Fe$_3$Ni$_3$Se$_8$ [C2/m] by optB88-vdW (remark: doubtful: it includes the strain energy of another functional's geometry) → formation energy -0.08 eV/atom
Ba2ZrPbO6 [P4/mmm] by MACE-MPA-0+D3(BJ) (machine-learned potential) → formation energy -2.70 eV/atom
GaP [R-3m] by GFN1-xTB (tight binding) → bulk modulus 60 GPa; vs experiment: GaP (zincblende, F-43m): bulk modulus 91 GPa
NaSnS2 [P4/mmm] by DFT (PBEsol) → density 4.143 g/cm³, mean distance to the nearest neighbour 2.653 Å
PtAu [P-6m2] by PW91 → volume 16.7 Å³/atom
Cs$_4$SnO$_4$ [C2/c] by DFT (PBE) (remark: without LO-TO splitting) → highest zone-center phonon frequency 585 cm-1
SrTiNi$_2$Bi$_2$ [R3m], +1.6% equibiaxial strain in (0001), other strain components zero by MACE-MPA-0 (machine-learned potential) → energy relative to the unstrained cell 5.380 meV/atom, mean in-plane stress, positive in tension 2.232 GPa
rock-salt NaF [Fm-3m] by DFT (PBEsol) → volume 12.4 Å³/atom; vs experiment: volume 12.44 Å³/atom (303 K, diffraction)
L10 NiFe, external pressure of 9 GPa by WC → density of states within about 0.2 eV of the Fermi level 0.648 states/eV per atom, mean Fermi velocity 4.443 10⁵ m/s, spin polarisation near the Fermi level -12.45 %, largest spin moment on one atom 2.420 μB; vs experiment: NiFe (alloy, Fm-3m) at ambient pressure: ordered moment 2.6 μB (for Fe, neutron diffuse scattering)
antifluorite Li2Te [Fm-3m], -3% uniaxial strain along [001] by HSE06@PBE → theoretical smallest direct gap 4.012 eV
SnMoO$_5$ [Amm2], external pressure of 10 GPa by DFT-LDA (remark: doubtful) → density of states within about 0.2 eV of the Fermi level 0.163 states/eV per atom
Rb$_2$N$_2$O$_3$Se$_2$S [Pm], (001) plane strained biaxially by +1.6% by HSE06@PBE → theoretical smallest direct gap 2.140 eV
Lu$_2$HfSiO$_7$ [Cm] by DFT (PBE) → formation energy -3.33 eV/atom
LuIn$_2$Bi$_2$As [P-6m2], external pressure of 1 GPa by DFT-LDA → volume 33.7 Å³/atom
ordered InP$_{0.5}$As$_{0.5}$ [P-4m2], external pressure of 2 GPa by DFT (PBEsol) (remark: without LO-TO splitting) → highest zone-center phonon frequency 312 cm-1
VNbCN [R3m], (0001) plane strained biaxially by -1.6% by r2SCAN meta-GGA → strain normal to the (0001) plane 1.127 %
SrTiO$_3$ [P4mm] by DFT (PBE) → mean electron effective mass 0.59 m_e; vs experiment: SrTiO3 (Pm-3m): electron mass 1.5 mₑ (a cyclotron mass, at a low temperature, by quantum oscillations, on electron-doped single crystals)
Fe3GaN [Pm-3m] by DFT (PBEsol) (remark: doubtful: a missing or small moment may come from starting with too little spin, or none) → volume 10.0 Å³/atom
CuI$_2$ [P4/mmm] by PBE+D3(BJ) → formation energy -0.08 eV/atom
Sr$_2$ZrRuO$_6$ [I4/m], at the lattice parameters of Sr$_2$HfZrO$_6$ by DFT (PBEsol) → density of states within about 0.2 eV of the Fermi level 0.274 states/eV per atom, spin polarisation near the Fermi level -95.34 %, largest spin moment on one atom 1.398 μB
PdPtGe2 [Pmn21] by DFT (PBE) → density of states within about 0.2 eV of the Fermi level 0.313 states/eV per atom
cubic perovskite PbSnO3 [Pm-3m], started as Pmmm by HSE06 hybrid DFT (remark: doubtful: it includes the strain energy of another functional's geometry) → energy relative to the Pm-3m structure -0.03 meV/atom
Co$_2$ZrSn$_2$ [I4/mmm] by DFT (PBEsol) → formation energy -0.07 eV/atom
ordered Cd$_{0.25}$Zn$_{0.75}$Se [Pmm2], +3.6% equibiaxial strain in (100), other strain components zero by DFT (PBE) → mean distance to the nearest neighbour 2.566 Å, shortest distance from Zn to its first shell of neighbours 2.538 Å, longest distance from Zn to its first shell of neighbours 2.583 Å
TiVSi$_4$ [Amm2], (010) plane strained biaxially by -1.2% by DFT (PBEsol) → lattice constant a 3.510 Å, lattice constant b 3.488 Å, lattice constant c 12.86 Å, density 4.455 g/cm³, mean distance to the nearest neighbour 2.460 Å, shortest distance from Si to its first shell of neighbours 2.380 Å
CdCuO2 [P3m1], +1.6% uniaxial strain along [0001] by DFT (PBEsol) (remark: doubtful) → net magnetic moment 0.16 μB/atom
ZrNbB4 [P6/mmm], on the lattice of TiNbB4 by DFT (PBEsol) → theoretical band gap 0.00 eV
ordered SrHf$_{0.5}$Ti$_{0.5}$O$_3$ [I4/m] by r2SCAN meta-GGA (remark: doubtful) → hole mass (harmonic mean over directions) 1.949 m_e
α-cristobalite SiO2 [P41212] by DFT-LDA → volume 11.9 Å³/atom; vs experiment: volume 14.27 Å³/atom (diffraction)
PbSi$_7$C$_8$ [P3m1], external pressure of 16 GPa by DFT-LDA → change in volume -6.589 %
ordered Hf$_{0.5}$Zr$_{0.25}$Ti$_{0.25}$O$_2$ [Pm], (001) plane strained biaxially by -2.4% by DFT (PBEsol) → lattice constant a 5.196 Å, lattice constant b 3.312 Å, lattice constant c 7.704 Å, density 8.046 g/cm³, mean distance to the nearest neighbour 2.017 Å, shortest distance from O to its first shell of neighbours 1.941 Å
CsCl-type CsH [Pm-3m], +2.25% shear strain between [110] and [001] by DFT (PBE) (remark: doubtful) → mean electron effective mass 0.38 m_e